Sc4Ag4AlIn3 (Imm2) was studied in PET-OMat-S (machine-learned potential), where its GH equals 35.71 GPa, its Hill-averaged Young's modulus equals 92.24 GPa, its largest normal-mode wavenumber at the simulation cell's Brillouin-zone center equals 263.6 cm^-1, its mixing energy relative to ScAgIn and ScAgAl in the P-6m2 structure equals 3.807 meV atom⁻¹, its Poisson's ratio (Voigt–Reuss–Hill average) equals 0.292 and its longitudinal acoustic velocity (polycrystalline average) equals 4.298 km/s.

YLaSeP (#160) was studied in LDA, where its ΔHf equals -1.90 eV atom⁻¹.

In2GaNSb2 (P3m1) was studied in PBEsol, where its volume equals 25.6 Å^3/atom.

HfTiPd2W2 (Imm2) (+1.5% uniaxial strain along [010]) was studied in PBEsol, where its DOS within ~0.2 eV of EF equals 1.117 states/eV per atom, its strain-induced change in total energy equals 3.369 meV atom⁻¹ and its uniaxial normal stress (compression negative) equals 3.823 GPa.

Within HSE06, ordered Ga0.75Al0.25P0.5Sb0.5 (#35) is found to have a theoretical direct band gap of 0.952 eV.

Within PBEsol, VZnAgS2O2 (#5) is found to have a volume of 18.6 Å^3/atom.

Within r2SCAN, AlB2-type NbB2 (P6/mmm) is found to have a volume of 9.2 Å^3/atom.

Within r2SCAN, MgCd2PbSSe3 (Pm) is found to have a conduction-band effective mass of 0.25 m_e.

Within DD-r2SCANH, Ge4RuP4 (#1) ((001) plane strained biaxially by +3%, remaining dimensions unchanged) is found to have a theoretical energy gap of 1.39 eV.

Experiment gives KAuO2 (Pmmm) a volume of 15.75 Å³/atom (diffraction). Within PET-OMat-S (machine-learned potential), KAuO2 (Cmcm) is found to have a volume of 20.6 Å^3/atom.

ScAuO2 (P63/mmc) was studied in PBEsol+U, where its minimum optical phonon frequency ω_min at the Γ point (imaginary modes negative) equals 46.61 cm^-1, its ⟨ε∞⟩ equals 7.699, its polarization-averaged long-wavelength refractive index equals 2.775 and its extraordinary minus ordinary refractive index equals -0.347.

Within HSE06, RbKTe (#216) is found to have a density ρ of 2.836 g cm⁻³, a mean nearest-neighbor separation of 3.633 Å, a unit-cell edge length a of 8.390 Å and an average nearest-neighbor distance at the 4-coordinate K site of 3.633 Å.